compound, space group, case, functional, remark, result, observed
FrTe2V(001) surface, "C2/c, no. 15", 11.3 Å film, DFT (PBEsol), -, electron affinity (EA) 3.84 eV, -
Nb6WIr, Amm2, -, HSE06 hybrid DFT, -, formation energy per atom -0.26 eV/atom, -
Pt4Rh5(001) surface, "I4/mmm, no. 139", 7.7 Å film, MS1, doubtful: it includes the strain energy of another functional's geometry, surface formation energy 2.49 J m⁻², -
In9Mg2PbZr4, "Cm, no. 8", middle pair, PET-OMAD-S (machine-learned potential), -, binding energy Eb of the defect pair (negative for attraction) -0.028 eV, -
AgCNS, "C2/c, no. 15", -, HSE06 hybrid DFT, -, formation energy per atom 0.20 eV/atom, "formation enthalpy = 88 kJ/mol, or 0.228 eV/atom (298 K)"
SnGe5Se3Te3, Cm, -, DFT (PBEsol), -, cell parameter a 13.81 Å; b lattice parameter 4.082 Å; cell length c 11.68 Å; volumetric mass density 6.178 g/cm³; mean nearest-neighbour (NN) spacing 2.759 Å; lattice angle β of the conventional cell 115.9 deg, -
O3VY, "Pnma, no. 62", "P_O defect (5-fold site), 1 in 24", r2SCAN+rVV10, doubtful: it includes the strain energy of another functional's geometry, substitutional energy 6.94 eV, -
SrZnBiH, P3m1, -, PET-OMat-S (machine-learned potential), -, mean atomic volume 23.1 Å³ per atom, -
CeO4Sr2(010) surface, "Pbam, no. 55", 10.3 Å film, HISS+SOC, -, electron affinity (EA) 0.99 eV, -
NbCo2Al3, P4/mmm, -, HSE06 hybrid DFT, -, average DOS within approximately ±0.4 eV of the Fermi level 0.327 states/eV per atom, -
stibnite S3Sb2, "Pnma, no. 62", -, rev-vdW-DF2, -, formation energy per atom -0.39 eV/atom, "formation enthalpy = -151.4 kJ/mol, or -0.3138 eV/atom (stibnite, 298.15 K)"
AsSSc2(10-10) surface, "R-3m, no. 166", 10.8 Å film, r2SCAN meta-GGA, -, calculated bandgap energy 0.00 eV, -
CaIrO3, "P6_322, no. 182", "N_O defect, 1 in 18", HSEsol, -, average DOS within approximately ±0.4 eV of the Fermi level 0.246 states/eV per atom, -
SiSn2Ti3Zr3, "P-62m, no. 189", "Mo_Zr defect, 1 in 9", r2SCAN meta-GGA, -, average DOS within approximately ±0.4 eV of the Fermi level 0.513 states/eV per atom, -
RhRuVZn(110) surface, "F-43m, no. 216", 4.2 Å film, r2SCAN meta-GGA, -, surface formation energy 2.28 J m⁻², -
Sr3SeTe2, Immm, "(001) surface, 13.8 Å film", HSE06 hybrid DFT, -, calculated bandgap energy 2.24 eV, -
AsBrMgTe2, "C2/m, no. 12", -, r2SCAN meta-GGA, -, mean atomic volume 30.6 Å³ per atom, -
Ag3Yb5, "Fmmm, no. 69", "Hf_Yb defect (9-fold site), 1 in 20", DFT (PBEsol), doubtful, substitutional energy 1.38 eV, -
CdInSbSe, R3m, "Ga substituting for Cd, 1 in 7", DFT-LDA, doubtful, substitutional energy 0.71 eV, -
In3Ir2Mg3Pt, "P-62m, no. 189", "Vac_Mg^0 defect, 27-atom cell, from the pure elements", DFT (PBEsol), -, formation energy 1.69 eV, -
Zr2Ir2NiCuAl2, P-4m2, "neutral Ir-on-Al antisite, 32-atom cell", HSE06 hybrid DFT, -, average DOS within approximately ±0.4 eV of the Fermi level 0.436 states/eV per atom, -
CaInLaSn, "F-43m, no. 216", "Sn_Ca^0 defect, 32-atom cell, from the pure elements", vdW-DF3-opt1, doubtful: it includes the strain energy of another functional's geometry, formation energy 0.84 eV, -
Cd7ZnS6Se2, P3m1, "neutral S vacancy (site 6 of 6), 48-atom cell", r2SCAN meta-GGA, -, average outward relaxation of the first-neighbor shell around the defect -0.426 Å; maximum host-atom displacement Δr_max 0.708 Å, -
Ir16NiPt, "C2/m, no. 12", -, r2SCAN meta-GGA, -, volumetric mass density 21.78 g/cm³; mean nearest-neighbour (NN) spacing 2.681 Å; cell parameter a 8.995 Å; b lattice parameter 8.138 Å; cell length c 7.663 Å; lattice angle β of the conventional cell 115.2 deg, -